anti-K2NiF4-type K4OBr2, +3% uniaxial strain along [110], other dimensions held | r²SCAN | effective mass of electrons 0.42 m_0
monoclinic SbAsTe3 in No. 12 | BEEF-vdW | GH 14.23 GPa | E_Hill 35.02 GPa | νH 0.231
orthorhombic Mn5CoSi6 in No. 71 | PBEsol (remark: not the ground state; without LO-TO splitting) | highest optical phonon frequency at Γ 477 cm-1
hexagonal MgZnSe2 in No. 187, +2% uniaxial strain along [0001] | PBEsol | min. optical phonon freq. at Γ (imag. as negative) -119.5 cm-1
rhombohedral CaRhCl6 in No. 148 | SevenNet-l3i5 (machine-learned potential) (remark: without LO-TO splitting) | highest optical phonon frequency at Γ 308 cm-1
tetragonal SrAg4 in No. 139 | PET-MAD-S 1.6 (machine-learned potential) | GH 14.19 GPa | E_Hill 39.25 GPa | single-crystal elastic constant C11 60.30 GPa | single-crystal elastic constant C12 46.55 GPa | single-crystal elastic constant C13 55.07 GPa | single-crystal elastic constant C33 90.92 GPa
c-BN, -1% biaxial strain in the (111) plane | LDA | strain-induced change in total energy 4.056 meV per atom | ⟨σ∥⟩ (tension positive) -11.41 GPa
PdAu5Zn4 in Cmmm, on the lattice of PdAu5Cu4 | HSE06 | density of states N(E) averaged over approximately EF ± 0.2 eV 0.241 states/eV per atom
tetragonal Ag4CuAuNb2Te8 in No. 119, at 1.5 GPa | revPBE0 | theoretical smallest direct gap 2.501 eV
cubic ScAgCu4 in No. 216 | r²SCAN | min. optical phonon freq. at Γ (imag. as negative) 109.9 cm-1
SrZrTeO6 in P312 | DD-r²SCANH | theoretical band gap 5.98 eV
orthorhombic Al2NbVO8 in No. 51 | PBEsol | hole effective mass (harmonic mean over directions) 1.566 m_0
rhombohedral Mn3NiSi4 in No. 146 | PBEsol | density of states N(E) averaged over approximately EF ± 0.2 eV 0.733 states/eV per atom | spin polarization P close to the Fermi level 2.01 % | maximum site-projected spin moment 0.387 Bohr magnetons
orthorhombic GaNbF8 in No. 65 | HSE06 | theoretical band gap 5.45 eV
monoclinic NbSn2Se6 in No. 12 | HSE06+D3(BJ) (remark: doubtful: it includes the strain energy of another functional's geometry) | ΔEf -0.53 eV/atom
tetragonal BaLaN in No. 129 | PBEsol | ΔEf -0.82 eV/atom
tetragonal Ba2SrRuSe6 in No. 87 | PBEsol | density of states N(E) averaged over approximately EF ± 0.2 eV 0.653 states/eV per atom | spin polarization P close to the Fermi level -33.19 % | maximum site-projected spin moment 0.522 Bohr magnetons
tetragonal Ti2InGe in No. 123 | AM05 | theoretical band gap 0.00 eV
ScFeGe in I4/mmm, spins alternating (100) planes | r²SCAN | density of states N(E) averaged over approximately EF ± 0.4 eV 0.608 states/eV per atom | maximum site-projected spin moment 1.769 Bohr magnetons | E − EFM (reference started ferromagnetic) 223.3 meV per Fe atom [measured: ScFeGe (hexagonal Fe2P-type, P-62m): ordered moment = 0.53 μB (single crystal, for Fe, 4 K, single-crystal neutron diffraction)]
monoclinic Sr2CoB2O6 in No. 12 | r²SCAN | maximum site-projected spin moment 2.705 Bohr magnetons
monoclinic Mo5Ni2 in No. 12 | r²SCAN | theoretical density 9.901 g cm⁻³ | mean nearest-neighbor separation 2.590 Å | a-axis length 12.45 Å | cell parameter along the b axis 2.601 Å | unit-cell edge length c 6.732 Å | β angle of the conventional unit cell 113.2 °
tetragonal FePdSb in No. 129, spins up-up-down-down | HSE06 | net magnetization 0.00 Bohr magnetons per atom
Ru | PBEsol | bulk modulus B 350 GPa [measured: bulk modulus = 320.8 GPa (298 K, isothermal)]
tetragonal Ca2MgHgAs4 in No. 119 | PBEsol | volume per atom 21.8 Å3/atom